Simulation summary

rhombohedral KTaF₆ [R3̄m, rhombohedral] | DFT-LDA | calculated min. direct gap 6.235 eV
MgTe [R3m] | DFT (r2SCAN) | calculated min. direct gap 3.135 eV; vs expt.: MgTe (F-43m): band gap = 3.5 eV (quoted in the Experimental column of Table 1)
tetragonal Sc₃InN₄ [I4/mmm, tetragonal], uniaxial strain ε = +2% along [001] | hybrid DFT (HSE06) | calculated min. direct gap 1.824 eV
TlHfS2Cl [P21/m], +1.5% uniaxial strain along [010] | GW (G₀W₀@HSE06) | calculated min. direct gap 2.743 eV
monoclinic KHClI [Pm, monoclinic], 2 GPa | DD-r2SCANH | calculated min. direct gap 6.293 eV
cubic NaAu₃TiS₄ [P4̄3m, cubic] | DFT-LDA (remark: doubtful: the gap is so narrow that the bands may be crossed or inverted) | calculated min. direct gap 0.661 eV
monoclinic SrH₂PbO₂BrCl [Cm, monoclinic], uniaxial strain ε = +3% along [100] | hybrid DFT (HSE06) | calculated min. direct gap 4.369 eV
monoclinic CaPbCdO₂ICl [Cm, monoclinic] | WC | calculated min. direct gap 3.048 eV
K3NaMoWO8 [P3m1], +1% uniaxial strain along [11-20], other dimensions held | DFT (PBEsol) (remark: doubtful: the cells may differ in a second way, such as a distortion that only some of them made, so their differences needn't come from the stated change) | calculated min. direct gap 4.617 eV
rhombohedral InGaSSe₂ [R3m, rhombohedral] | OFR2 | calculated min. direct gap 0.732 eV
monoclinic HfPt₂S₃Se₃ [Cm, monoclinic] | r2SCAN+D3(BJ)-ATM+SOC | calculated min. direct gap 1.060 eV
monoclinic InSe [C2/m, monoclinic], uniaxial strain ε = -1.5% along [001] | rVV10 (remark: doubtful: it relaxed to a cell whose proportions differ from the given one's by over 8%) | calculated min. direct gap 0.902 eV; vs expt.: unstrained InSe (hexagonal layered): smallest direct gap = 1.4 eV
monoclinic Ca₃AlGa₂Si₂NbO₁₄ [C2, monoclinic], [100] axis strained by +1%, remaining dimensions unchanged | DFT (PBEsol) | calculated min. direct gap 3.824 eV
scheelite CaWO₄, 12 GPa | MS2 | calculated min. direct gap 4.442 eV
Cs4Sn3PbSb4 [P3m1], -0.8% biaxial strain in the (10-10) plane | GW (G₀W₀@r2SCAN) | calculated min. direct gap 0.517 eV
rhombohedral Sr₂AuP [R3̄m, rhombohedral] | hybrid DFT (HSE06) | calculated min. direct gap 1.010 eV
monoclinic Mg₂HfO₄ [C2/m, monoclinic], -0.75% isotropic strain within the (100) plane | r2SCAN50 | calculated min. direct gap 8.804 eV
In4S2Te3Se [P1], +2% biaxial strain in the (010) plane, other dimensions held | hybrid DFT (HSE06) | calculated min. direct gap 1.916 eV | strain-induced change in total energy 3.583 meV atom⁻¹ | avg. in-plane stress (+ = tension) 0.819 GPa
orthorhombic CsPbBr₃ [Pnma, orthorhombic], uniaxial strain ε = +0.8% along [010] | LAK | calculated min. direct gap 3.523 eV
ZnCd4SSe4 [Imm2], +3% shear strain between [100] and [010] | evGW@r2SCAN | calculated min. direct gap 1.722 eV
Pb3SnS4 [P4/mmm] | HISS (remark: doubtful: differences from other cells or methods may come from unequal k-meshes, smearings or other settings) | calculated min. direct gap 0.432 eV
orthorhombic GaIn₄P₂As₃ [Imm2, orthorhombic], +1% isotropic strain within the (001) plane | HISS | calculated min. direct gap 1.240 eV | strain-induced change in total energy 1.678 meV atom⁻¹ | avg. in-plane stress (+ = tension) 1.030 GPa
SnSi5C6 [P31m] | hybrid DFT (HSE06) | calculated min. direct gap 3.321 eV | reciprocal of the direction-averaged inverse hole effective mass 0.621 m_e
rhombohedral InWN₃ [R3c, rhombohedral], same cell size and shape as YWN₃ | hybrid DFT (HSE06) | calculated min. direct gap 2.745 eV